DFT results

Within PET-OMat-S (machine-learned potential), a two-dimensional structure of GaInSe$_{2}$ (remark: without LO-TO splitting) is found to have a maximum zone-center phonon frequency (no LO-TO splitting) of 253 1/cm.

LuLaO$_{2}$S (space group P3m1, trigonal) was studied in SevenNet-l3i5 (machine-learned potential) (remark: without LO-TO splitting), where its maximum zone-center phonon frequency (no LO-TO splitting) equals 678 1/cm.

Experimentally, PbS (Fm-3m) has a highest zone-centre phonon of 65.04 cm⁻¹ (300 K, zone-centre TO phonon). Within PBE, galena (lead(II) sulfide) (remark: doubtful; without LO-TO splitting) is found to have a maximum zone-center phonon frequency (no LO-TO splitting) of 44 1/cm.

Within PBEsol, BeZn2SSe2 (space group P3m1) (remark: without LO-TO splitting) is found to have a maximum zone-center phonon frequency (no LO-TO splitting) of 528 1/cm.

Zr$_{2}$SrPbO$_{6}$ (space group Pmm2, orthorhombic) was studied in PBE (remark: without LO-TO splitting), where its maximum zone-center phonon frequency (no LO-TO splitting) equals 710 1/cm.

Au$_{2}$Na (space group Fd-3m, cubic) (under biaxial strain of -1% in the (001) plane) was studied in PET-MAD-S 1.6 (machine-learned potential) (remark: without LO-TO splitting), where its maximum zone-center phonon frequency (no LO-TO splitting) equals 202 1/cm.

WZrSe$_{4}$ (space group Pc, monoclinic) was studied in GFN1-xTB (tight binding) (remark: doubtful: it relaxed to a cell whose proportions differ from the given one's by over 8%; without LO-TO splitting), where its maximum zone-center phonon frequency (no LO-TO splitting) equals 240 1/cm.

SnZnO$_{2}$ (space group P2$_{1}$/m, monoclinic) was studied in rev-vdW-DF2 (remark: without LO-TO splitting), where its maximum zone-center phonon frequency (no LO-TO splitting) equals 565 1/cm.

GaSc$_{2}$N$_{3}$ (space group I4/mmm, tetragonal) (-3.6% axial strain in the [001] direction) was studied in r²SCAN (remark: without LO-TO splitting), where its maximum zone-center phonon frequency (no LO-TO splitting) equals 753 1/cm.

PbPtMg$_{2}$ (space group P6$_{3}$/mmc, hexagonal) was studied in EAM (force field) (remark: without LO-TO splitting), where its maximum zone-center phonon frequency (no LO-TO splitting) equals 269 1/cm.

Within MACE-MPA-0 (machine-learned potential), CsCl-type PtHf (remark: without LO-TO splitting) is found to have a maximum zone-center phonon frequency (no LO-TO splitting) of 64 1/cm.

LiGaSe2 (space group R3m) (+3.6% shear strain between [1-100] and [0001]) was studied in PBE (remark: without LO-TO splitting), where its maximum zone-center phonon frequency (no LO-TO splitting) equals 408 1/cm.

A two-dimensional structure of TiNbS$_{4}$ (keeping the NbWS$_{4}$ lattice) was studied in MACE-MPA-0 (machine-learned potential) (remark: without LO-TO splitting), where its maximum zone-center phonon frequency (no LO-TO splitting) equals 360 1/cm.

As measured, unstrained InP (zinc blende, F-43m) has a highest zone-centre phonon of 302 cm⁻¹ (confocal micro-Raman). WZ indium(III) phosphide (+3% axial strain in the [0001] direction) was studied in GFN1-xTB (tight binding) (remark: without LO-TO splitting), where its maximum zone-center phonon frequency (no LO-TO splitting) equals 330 1/cm.

Within SevenNet-0 (machine-learned potential), TiTa$_{5}$C$_{6}$ (space group C2/m, monoclinic) (remark: without LO-TO splitting) is found to have a maximum zone-center phonon frequency (no LO-TO splitting) of 624 1/cm.

AgEuHfWO6 (space group F-43m) was studied in SevenNet-0 (machine-learned potential) (remark: without LO-TO splitting), where its maximum zone-center phonon frequency (no LO-TO splitting) equals 800 1/cm.